{"compound": "CdI2", "system": "S substituting for I in a sheet, with 12.5% sulfur and +1% equibiaxial strain in the sheet plane", "method": "GGA-PBEsol", "distance between the outermost atomic planes [angstrom]": 3.441, "⟨d_NN⟩ (dopant site, 3-fold coordination) [angstrom]": 2.587, "relative change in area per atom [%]": 0.000}
{"compound": "ordered Ba0.5Sr0.5O", "space_group": "R-3m, #166", "method": "HSE06@PBE", "calculated lowest direct bandgap [eV]": 4.201}
{"compound": "Fe", "system": "(001) surface slab, ≈7 Å thick, Fe → Ti substitution at the outermost Fe sites", "method": "GGA-PBE", "remark": "doubtful", "vacuum work function [eV]": 3.86}
{"compound": "ReMo2S3Se3", "space_group": "Cm, #8", "system": "free-standing 2D crystal, 1 monolayer", "method": "rev-vdW-DF2", "average DOS within approximately ±0.2 eV of the Fermi level [states/eV per atom]": 0.726}
{"compound": "Ca3AuN", "space_group": "Pm-3m", "system": "C substituting for N, 25% C", "method": "r2SCAN+D3(BJ)", "average DOS within approximately ±0.4 eV of the Fermi level [states/eV per atom]": 0.528}
{"compound": "TiGeO4", "space_group": "P-421m", "system": "(001) surface, 17.6 Å film", "method": "GGA-PBE", "ionization potential (IP) [eV]": 5.73}
{"compound": "(0001) Na3As-type Na3P surface", "system": "17.7 Å thick film", "method": "GGA-PBE", "ionization potential (IP) [eV]": 2.67}
{"compound": "(010) ordered Ga0.5Al0.5Sb surface", "space_group": "Cm, #8", "system": "8.3 Å thick film", "method": "GGA-PBEsol", "surface energy σ [J m-2]": 0.57}
{"compound": "rutile-type ZrO2", "method": "GGA-PBE", "V/N [Å3/atom]": 13.1, "measured": "ZrO2 (P21/c): volume = 11.88 Å³/atom (diffraction)"}
{"compound": "Al4As3Bi", "space_group": "P3m1", "system": "neutral As vacancy (site 1 of 3), 32-atom cell", "method": "PBE+D3", "calculated energy of the lowest unoccupied state relative to the highest occupied state [eV]": 0.000}
{"compound": "zinc-blende GaN", "space_group": "F-43m", "system": "(110) surface, 11.1 Å film", "method": "GGA-PBE", "ionization potential (IP) [eV]": 5.63, "measured": "GaN (P63mc): ionisation energy = 7.5 eV (p-type; sum of electron affinity and band gap)"}
{"compound": "Sn4P4IBr3", "space_group": "P1, #1", "method": "GGA-PBEsol", "V/N [Å3/atom]": 28.2}
{"compound": "Cd2SiGeAs4", "space_group": "I-4, #82", "system": "neutral Si vacancy, 32-atom supercell, referenced to the pure elements", "method": "PET-OMat-S (machine-learned potential)", "formation energy E_f [eV]": 2.35}
{"compound": "(10-11) hcp Zr surface", "system": "12.1 Å thick film", "method": "GGA-PBE", "vacuum work function [eV]": 3.86, "measured": "Zr (P63/mmc): work function = 4.05 eV (thermionic)"}
{"compound": "(101) Mn2LaSi2 surface", "space_group": "I4/mmm, #139", "system": "3.8 Å thick film", "method": "GGA-PBE", "vacuum work function [eV]": 4.63}
{"compound": "ferroelectric NbLiO3", "method": "GGA-PBEsol", "calculated VBM–CBM gap [eV]": 3.49, "measured": "band gap = 4.0 eV (approximate value)"}
{"compound": "GeSn2N4", "space_group": "P21/m", "system": "(010) surface, 8.3 Å film", "method": "GGA-PBEsol", "surface energy σ [J m-2]": 1.69}
{"compound": "(001) Bi2Ca surface", "space_group": "Cmcm, #63", "system": "11.3 Å thick film", "method": "GGA-PBEsol", "average DOS within approximately ±0.2 eV of the Fermi level [states/eV per atom]": 0.612}
{"compound": "Ga3PAs2", "space_group": "Cm, #8", "method": "GGA-PBEsol", "calculated largest gap near E_F [eV]": 0.781, "calculated energy of the lowest unoccupied state relative to the highest occupied state [eV]": 0.781}
{"compound": "ScIn2N3", "space_group": "Cmc21", "system": "(100) surface, 10.7 Å film", "method": "r2SCAN meta-GGA", "CBM depth below vacuum [eV]": 4.09}
{"compound": "TiZr3HfN5", "space_group": "R3m, #160", "system": "C substituting for N (site 1 of 5), C doping level: 6.67%", "method": "r2SCAN meta-GGA", "average DOS within approximately ±0.4 eV of the Fermi level [states/eV per atom]": 0.334}
{"compound": "(010) PtCoSi2 surface", "space_group": "Pmc21, #26", "system": "5.9 Å thick film", "method": "GGA-PBEsol", "average nearest-neighbour interatomic distance [angstrom]": 2.266, "film thickness t from the outermost nuclear positions [angstrom]": 4.630, "shortest interatomic distance d_min [angstrom]": 2.235}
{"compound": "CrMoC2", "space_group": "P-3m1, #164", "method": "GGA-PBEsol", "formation energy per atom [eV/atom]": -0.02}
{"compound": "(010) PtHfSi2 surface", "space_group": "Pmc21, #26", "system": "13.6 Å thick film", "method": "optB88-vdW", "remark": "doubtful: it includes the strain energy of another functional's geometry", "surface energy σ [J m-2]": 2.56}